Calculated properties

HSE06 run on KBrI6 in R-3m, rhombohedral finished: photon energy at which the absorption coefficient reaches 10 μm⁻¹ = 2.315 eV, R(589 nm) = 27.66 %, n(589 nm) = 3.217, n(193 nm) = 2.073, 193 nm extinction coefficient = 0.203
r2SCAN run on In3Ga2BP6 in P3m1, trigonal, fixed In3Ga2BAs6 cell (remark: doubtful: the gap is so narrow that the bands may be crossed or inverted) finished: theoretical E_g^dir = 0.018 eV
PBEsol run on Ba2IrCuAl4 in Amm2, +2.4% biaxial strain in the (100) plane, other dimensions held finished: theoretical VBM–CBM gap = 0.00 eV
LDA run on CrRh5 in P4/mmm, tetragonal, +2.4% strain along [100], no Poisson relaxation finished: mean density of states in a window of roughly ±0.2 eV centred on E_F = 1.219 states/eV per atom
PBEsol run on MnRuRhGa in R3m, rhombohedral, pressurized to 6 GPa finished: lattice parameter a = 4.168 Å, lattice parameter c = 10.21 Å, ρ_calc = 10.66 g cm⁻³, mean NN distance = 2.544 Å, minimum distance from Ru to its nearest neighbors = 2.536 Å, maximum distance from Ru to its first-shell neighbors = 2.559 Å
HSE06 run on AlGaS3 in Pmm2, orthorhombic, fixed AlGaSe3 cell finished: mean NN distance = 2.259 Å, average first-shell bond length around the S site = 2.315 Å
r2SCAN run on Ni6BBi2 in Fm-3m, cubic, ε_[110] = +1%, uniaxial finished: ρ_calc = 11.04 g cm⁻³, mean NN distance = 2.141 Å, minimum distance from B to its nearest neighbors = 1.972 Å, maximum distance from B to its first-shell neighbors = 1.974 Å, mean strain normal to the load axis = -0.439 %
r2SCAN run on CrPt2Ni in I-4m2 (remark: doubtful) finished: mean atomic volume = 13.7 Å3/atom
r2SCAN+D3(BJ) run on C13H9NSe in P2_12_12_1, orthorhombic, pressurized to 2 GPa finished: lowest zone-centre optic mode frequency (negative when imaginary) = 28.05 1/cm
PBEsol run on PdAl in Cmcm, orthorhombic (remark: doubtful: the cell isn't fully relaxed) finished: mean density of states in a window of roughly ±0.2 eV centred on E_F = 1.153 states/eV per atom, average Fermi velocity = 2.881 10⁵ m/s
HSE06 run on Li in Fm-3m finished: mean atomic volume = 20.5 Å3/atom [experiment: volume 21.35 Å³/atom (diffraction)]
r2SCAN run on VOCl, free-standing 2D crystal, +1.2% in-plane biaxial strain finished: largest single-site spin moment (m_max) = 1.880 μ_B, elastic strain energy = 2.474 meV per atom, mean in-plane stress (σ_xx + σ_yy)/2 (negative in compression) = 1.808 N/m
vdW-DF-C09 run on Ta2Nb3Au in Cmmm, orthorhombic finished: formation energy per atom = -0.05 eV atom⁻¹
LDA run on Au2In in P6_3/mmc, hexagonal finished: mean atomic volume = 18.2 Å3/atom
r2SCAN run on In7P3As3Sb in Imm2, orthorhombic, shear strain of +1.12% between the [100] and [001] directions finished: mean NN distance = 2.612 Å, minimum distance from As to its nearest neighbors = 2.634 Å, maximum distance from As to its first-shell neighbors = 2.647 Å
HSE06 run on Ta5VPt2 in P-4m2, tetragonal, in the ferromagnetic phase finished: mean density of states in a window of roughly ±0.4 eV centred on E_F = 0.508 states/eV per atom, degree of spin polarisation around E_F = 10.14 %, largest single-site spin moment (m_max) = 1.566 μ_B
HSE06 run on HfAlS2 in R-3m, rhombohedral finished: theoretical VBM–CBM gap = 0.00 eV
MACE-MPA-0 (machine-learned potential) run on Sc4InB2N7 in R-3m, at 4.5 GPa finished: mean atomic volume = 10.1 Å3/atom
LDA run on PbS in Cmcm, orthorhombic finished: theoretical VBM–CBM gap = 0.83 eV [experiment: PbS (phase not stated): band gap 0.41 eV (direct, bulk)]
mBEEF run on LaYMn4Si4 in Cmmm, orthorhombic (remark: doubtful: it includes the strain energy of another functional's geometry) finished: formation energy per atom = -0.49 eV atom⁻¹
rev-vdW-DF2 run on Ga2Te5 in Cmc2_1, orthorhombic, ε_[100] = -0.8%, uniaxial finished: mean atomic volume = 31.9 Å3/atom
PBEsol+D3 run on CI4 in Fdd2, orthorhombic (remark: doubtful) finished: hole effective mass (harmonic mean over directions) = 1.242 m0
PBEsol0 run on CsKSnF6 in P312 finished: theoretical E_g^dir = 8.524 eV
EV93 run on BaSrRhH5 in Imm2, orthorhombic (remark: doubtful) finished: mean clamped-ion dielectric constant = 6.863, direction-averaged n(0) = 2.620